When Ge2SiN4 [Pm] (+2% biaxial strain in the (001) plane) is calculated with DFT-PBEsol, the electron effective mass m* is 0.32 m0.
When GeHfNiSi [Pmn2_1, #31] is calculated with DFT-PBE (remark: doubtful: it includes the strain energy of another functional's geometry), the formation energy from the elements is -0.40 eV/atom.
When Ta3NbO10 [Pm] is calculated with DFT-PBE (remark: doubtful), the electron effective mass m* is 0.46 m0.
When Al2N3Sc [P3m1, #156] (in the Al2GaN3 lattice) is calculated with DFT-PBEsol, the average nearest-neighbor distance is 1.878 angstrom and the mean bond length between the Sc site and its 4 nearest neighbours is 1.990 angstrom.
When AgRu3 [Cmmm, #65] is calculated with DFT-PBEsol, the mean atomic volume is 14.0 Å3/atom.
We ran HSE06@PBE on a two-dimensional structure of Sb2SnTe4 (ε_biax = +1.5% in plane) and found that its calculated E_g (direct) is 1.003 eV.
We ran DFT-PBEsol on SrPbTi2O6 [Pmm2] and found that its wavenumber of the lowest-lying optical phonon at the Brillouin zone centre (negative if imaginary) is 60.43 cm^-1.
We ran DFT-PBE on Ca3Hg2 [P4/mbm, #127] (+1.5% biaxial (110) strain at constant perpendicular cell length) and found that its average nearest-neighbor distance is 3.280 angstrom, its shortest center-to-vertex distance in the Hg coordination polyhedron is 3.256 angstrom and its longest Hg–neighbour distance in the first coordination sphere is 3.444 angstrom.
As measured, HgTe (F-43m) has a volume of 33.50 Å³/atom (diffraction). We ran r²SCAN+D4 on HgTe [F-43m] and found that its mean atomic volume is 35.1 Å3/atom.
When Au3Cu4InSn4 [P4mm, #99] ((001) in-plane biaxial strain of +0.8%) is calculated with DFT-PBE (remark: doubtful), the strain energy is 0.800 meV per atom.
When MnFePtCo5 [Pmmm] is calculated with SevenNet-0 (machine-learned potential), the mean atomic volume is 11.6 Å3/atom.
We ran PBE+U on K2V8O17 [C2/m] and found that its net spin moment is 0.30 μ_B/atom.
We ran DFT (LDA) on Au3AgIn [P3m1] (-2% biaxial strain in the (0001) plane) and found that its length of lattice vector a is 4.386 angstrom, its unit-cell edge length c is 5.712 angstrom, its density ρ is 14.20 g/cm^3, its average nearest-neighbor distance is 2.705 angstrom, its shortest center-to-vertex distance in the Au coordination polyhedron is 2.676 angstrom and its longest Au–neighbour distance in the first coordination sphere is 3.175 angstrom.
When CrFePt2 [P4/mmm, #123] is calculated with DFT-r2SCAN, the DOS within ~0.4 eV of E_F is 0.769 states/eV per atom and the largest single-site spin moment (m_max) is 3.276 Bohr magnetons.
When Co2GdGe2 [I4/mmm, #139] is calculated with DFT-r2SCAN (remark: doubtful), the net spin moment is 1.43 μ_B/atom.
We ran MACE-MPA-0 (machine-learned potential) on cubic CdO3Zr (in the CaZrO3 lattice) and found that its wavenumber of the lowest-lying optical phonon at the Brillouin zone centre (negative if imaginary) is -179.1 cm^-1.
When Ge2TiW [Pmm2, #25] is calculated with DFT-r2SCAN, the DOS within ~0.2 eV of E_F is 0.384 states/eV per atom and the mean magnitude of the group velocity on the Fermi surface is 6.198 10⁵ m/s.
When MoS3SeW [Cm, #8] ((100) in-plane biaxial strain of +3%) is calculated with PBE+D3(BJ) (remark: doubtful: the gap is so narrow that the bands may be inverted), the hole effective mass (harmonic mean over directions) is 0.616 m0.
When Ge2Lu3Ni2 [Pbcm, #57] is calculated with DFT-PBE, the formation energy from the elements is -0.73 eV/atom.
We ran DFT-PBE on InLi3 [Fm-3m, #225] and found that its bulk modulus B_0 is 25 GPa.
When B2NSb [C2/m] is calculated with DFT (LDA), the DOS within ~0.2 eV of E_F is 0.103 states/eV per atom.
We ran vdW-DF-cx on CdO2Sn [P4mm, #99] and found that its mean atomic volume is 16.9 Å3/atom.
When NbS5Ta [Pmm2, #25] is calculated with MACE-MPA-0 (machine-learned potential), the formation energy from the elements is -0.58 eV/atom.
We ran DFT-PBE on Ir5CoAl6 [Cmmm] and found that its formation energy from the elements is -0.88 eV/atom.
As measured, unstrained GeO2 (rutile, P42/mnm) has a band gap of 4.6 eV. We ran PW91 on cristobalite-type GeO2 [P4_12_12, #92] ((110) in-plane biaxial strain of -0.8%) and found that its calculated E_g is 3.47 eV.
We ran vdW-DF-cx on CaO9Ta2Y2 [I4/mmm, #139] (under 4 GPa) and found that its hole effective mass (harmonic mean over directions) is 1.849 m0.
When C2HfN3Zr4 [Cm, #8] ((001) in-plane biaxial strain of -1.6%) is calculated with DFT-PBE, the DOS within ~0.2 eV of E_F is 0.246 states/eV per atom, the strain energy is 10.99 meV per atom and the mean in-plane normal stress in the tension-positive convention is -9.107 GPa.
Measurements on CCaN2 (R-3m) find a = 3.67, c = 14.85 Å (CsCl2I type) and a density of 2.29 g/cm³ (trigonal, 293 K). We ran DFT-r2SCAN on CCaN2 [R-3m, #166] and found that its length of lattice vector a is 3.689 angstrom, its unit-cell edge length c is 14.83 angstrom, its density ρ is 2.284 g/cm^3 and its average nearest-neighbor distance is 1.539 angstrom.
We ran DFT-PBEsol on Ga2NP [P3m1, #156] and found that its mean atomic volume is 15.5 Å3/atom.
We ran DFT-PBE on CGe7 [P-43m, #215] and found that its wavenumber of the lowest-lying optical phonon at the Brillouin zone centre (negative if imaginary) is 83.15 cm^-1.
We ran PET-OMat-S (machine-learned potential) on Na3NbS4 [I-43m, #217] (remark: without LO-TO splitting) and found that its maximum zone-center phonon frequency (no LO-TO splitting) is 405 cm^-1.
We ran DFT-PBEsol on HgMgO3Zn [Cm, #8] (under 8 GPa) and found that its mean atomic volume is 12.7 Å3/atom.